Calculated properties

We ran DFT-r2SCAN on a hafnium-for-titanium substitution (Hf(Ti)) in TiMoSi (space group P31m) (1 in 9) and found that its lattice constant a is 6.920 Å, its lattice constant c is 3.292 Å, its mean distance from the doped site to its 13 nearest neighbours is 2.914 Å and its change in volume per atom is 1.114 %.
When Si substituting for Bi in Cu2BiO4 (space group C2/c) (1 in 4) is calculated with HISS, the net spin moment of the cell is 5 μB and the largest spin moment on one atom is 0.754 μB.
When a germanium-for-molybdenum substitution (Ge(Mo)) (site 2 of 2) in β′-molybdenum trioxide (space group P21/c) (1 in 8) is calculated with DFT (LDA) (remark: doubtful), the calculated widest gap near the Fermi level is 0.898 eV. When undoped MoO3 (orthorhombic alpha-MoO3, Pnma) is measured, the band gap is 3.2 eV.
We ran LDA (VWN) on Sc substituting for Ti (site 1 of 2) in Ti (space group C2/m) (1 in 36) and found that its density of states within about 0.4 eV of the Fermi level is 1.529 states/eV per atom.